Computed values

## rhombohedral ordered InSe0.5S0.5 [R3m, rhombohedral], 2D sheet, 3 layers
PBE0@PBE results
calculated energy gap: 2.1 eV

## rhombohedral Li2NbO6Ta [R3, rhombohedral]
DFT-PBE results
cell parameter a: 5.187 angstrom
c lattice constant: 13.96 angstrom

## hexagonal CInTiZr [P-6m2, hexagonal]
PET-OMat-S (machine-learned potential) results
shear modulus (VRH average): 75.85 GPa
Hill-averaged Young's modulus: 185.7 GPa
elastic constant C11: 228.0 GPa
elastic constant C12: 64.67 GPa
elastic constant C13: 50.77 GPa
elastic constant C33: 221.2 GPa

## Sn, thin film exposing the (001) face, about 9 Å thick, with Bi for the outermost Sn
WC results
electronic density of states near the Fermi level (within about 0.2 eV): 0.553 states/eV per atom

## monoclinic Pd2Si4TiZr [Pm, monoclinic], neutral Si vacancy (site 2 of 4), 32-atom cell, from the pure elements
DFT-PBEsol results
ΔEf: 1.0 eV

## rhombohedral CdK2O6Se2 [R-3m, rhombohedral]
DFT-PBEsol results
cell parameter a: 5.701 angstrom
c lattice constant: 18.93 angstrom
measured: a = 5.697, c = 18.949 Å (298 K, diffraction)

## HfTaSi [Fmmm], (110) surface, 8.9 Å film
DFT-PBE results
surface energy per unit area: 2.4 J/m²

## trigonal As2K2S6Sn [P-3, trigonal], neutral K vacancy, 33-atom cell
TPSS results
remark: doubtful: the moment doesn't fit the electron count, so bands are partly filled on this k-mesh
calculated largest eigenvalue gap in the neighborhood of the Fermi level: 1.209 eV
calculated energy gap between occupied and unoccupied states: 0.000 eV
measured: undoped As2K2S6Sn (P-3): band gap 1.89 eV (powder, diffuse reflectance)